Simulation summary

When Bi<sub>4</sub>SSe<sub>3</sub>Te<sub>2</sub> (C2/m) is calculated with PBE+D3(BJ), the E<sub>f</sub> is -0.4 eV per atom.

We ran hybrid DFT (HSE06) on ReTaS<sub>4</sub> (Pm) and found that its calculated bandgap is 1.1 eV.

We ran DFT (r2SCAN) on a neutral O vacancy (next to 2 Nb) in Sr2NbTiO6 (P4/mmm) (30-atom cell, from the pure elements) (remark: doubtful: it includes the strain energy of another functional's geometry) and found that its defect formation energy is 6.6 eV.

We ran PBE+D4 on Ga<sub>2</sub>NP (R3m) and found that its DOS within ~0.2 eV of E<sub>F</sub> is 0.076 states/eV per atom.

When the (10-10) facet of InY<sub>2</sub> (P6<sub>3</sub>/mmc) (9.2 Å film) is calculated with DFT (PBEsol), the surface energy per unit area is 1.2 J m-2.

We ran EAM (force field) on fcc Au and found that its average volume per atom is 17 A^3/atom. Experiment gives it a volume of 16.96 Å³/atom (diffraction).

We ran DFT-LDA on the (100) facet of NbTiO<sub>4</sub> (Cmmm) (6.6 Å film) and found that its work function φ is 4.9 eV.

We ran DFT (PBEsol) on the (110) facet of Cu<sub>3</sub>Pt (Pmmm) (6.5 Å film) (remark: doubtful) and found that its DOS within ~0.2 eV of E<sub>F</sub> is 0.381 states/eV per atom.

When Hg<sub>4</sub>Ca<sub>3</sub>SrBa<sub>2</sub> (Pm) is calculated with DFT (PBE) (remark: doubtful: it relaxed to a cell whose proportions differ from the given one's by over 8%), the DOS within ~0.4 eV of E<sub>F</sub> is 0.902 states/eV per atom and the mixing energy relative to Sr<sub>3</sub>Ca<sub>3</sub>Hg<sub>4</sub> and Ba<sub>3</sub>Ca<sub>3</sub>Hg<sub>4</sub> in the Amm2 structure is 4.598 meV atom⁻¹.

We ran MEAM (force field) on NiCoFe (I4mm) and found that its bulk modulus B<sub>0</sub> is 193 GPa. Experimentally, NiCoFe (alloy, Fm-3m) has a bulk modulus of 177 GPa (from single-crystal sound velocities).

When the (110) facet of zinc blende SnC (F-43m) (5.3 Å film, hydrogen-capped) is calculated with HSE06@PBE, the electron affinity is 2.1 eV.

When the (010) surface of HfZrO4 (P21/m) (3.6 Å film) is calculated with DFT (PBEsol), the valence band maximum below the vacuum level is 6.1 eV.

When a neutral vacancy on the Te sublattice (3-fold site) in Ga<sub>2</sub>Te<sub>5</sub> (I4/m) (28-atom cell, Te-rich) is calculated with SevenNet-0 (machine-learned potential), the defect formation energy is 1.3 eV.

We ran DFT (PBEsol) on CoMnS<sub>2</sub> (P-3m1) and found that its a is 3.270 Å, its c is 5.343 Å, its mass density is 5.972 g/cm^3, its nearest-neighbor distance averaged over all atoms is 2.294 Å and its shortest nearest-neighbor distance is 2.274 Å.

We ran SCAN on a (110) film of WSi2 (about 11 Å thick) and found that its DOS within ~0.2 eV of E<sub>F</sub> is 0.396 states/eV per atom.

When Mg<sub>3</sub>SbAs (C2/m) is calculated with PBE+D3(BJ), the m<sub>e</sub>* is 0.22 mₑ.

When a (10-10)-oriented film of Nb<sub>2</sub>C (about 8 Å thick, with V for the outermost Nb) is calculated with DFT (PBE), the DOS within ~0.2 eV of E<sub>F</sub> is 0.704 states/eV per atom, the spin polarization around the Fermi energy is 22.98 % and the maximum local spin moment is 1.864 μB.

We ran DFT (r2SCAN) on the (100) facet of In<sub>5</sub>P<sub>4</sub>As (Imm2) (8.5 Å film) and found that its calculated bandgap is 1.4 eV.

We ran RPBE on In2SeS (Pmn21) and found that its m<sub>e</sub>* is 0.22 mₑ.

We ran DFT (PBEsol) on Ti<sub>2</sub>Ba<sub>2</sub>S<sub>5</sub>O (I4/mmm) and found that its bulk modulus B<sub>0</sub> is 89 GPa.

We ran DFT (PBE) on Sc3InN4 (P-43m) and found that its mass density is 4.236 g/cm^3, its nearest-neighbor distance averaged over all atoms is 2.125 Å, its a is 4.930 Å, its average distance between Sc and its 4 nearest neighbours is 2.114 Å and its average distance between In and its 4 nearest neighbours is 2.199 Å.

When Nb2AsP (Imm2) is calculated with DFT-LDA, the DOS within ~0.4 eV of E<sub>F</sub> is 0.291 states/eV per atom.

When Ga<sub>2</sub>InScO<sub>6</sub> (R3) is calculated with SevenNet-0 (machine-learned potential), the average volume per atom is 11 A^3/atom.

When a sheet of In2GaS3 is calculated with PW91 (remark: doubtful: it includes the strain energy of another functional's geometry), the mixing energy relative to isostructural InS and GaS sheets is 5.822 meV atom⁻¹.

When the (100) facet of NbTaAsP (Imm2) (8.4 Å film) is calculated with RPBE, the DOS within ~0.2 eV of E<sub>F</sub> is 0.667 states/eV per atom.

We ran DFT (PBEsol) on a neutral Al-on-In antisite in AlInO<sub>3</sub> (R32) (40-atom cell) and found that its mean outward displacement of first-shell atoms from the defect site is -0.172 Å and its greatest distance moved by any host atom is 0.240 Å.

We ran DFT (PBEsol) on the (11-20) facet of Zn<sub>4</sub>S<sub>3</sub>Te (P3m1) (3.9 Å film) and found that its calculated direct band gap is 2.912 eV.

When the (0001) surface of β-Ge3N4 (P63/m) (4.7 Å film) is calculated with HSE06@PBE, the calculated bandgap is 1.4 eV.

When TiTa2NbC4 (P2/m) is calculated with PET-OMAD-S (machine-learned potential), the bulk modulus B<sub>0</sub> is 278 GPa.

When the (100) facet of NiPdGe (Pmn2<sub>1</sub>) (5.8 Å film) is calculated with DFT (PBE) (remark: doubtful: it includes the strain energy of another functional's geometry), the surface energy per unit area is 1.2 J m-2.

When the (10-10) facet of HfScSi (P6<sub>3</sub>/mmc) (16.1 Å film) is calculated with DFT (PBEsol), the surface energy per unit area is 1.8 J m-2.

When the (11-20) facet of PbSn<sub>2</sub>SeTe<sub>2</sub> (P3m1) (6.6 Å film) is calculated with PET-OMat-S (machine-learned potential), the surface energy per unit area is 0.3 J m-2.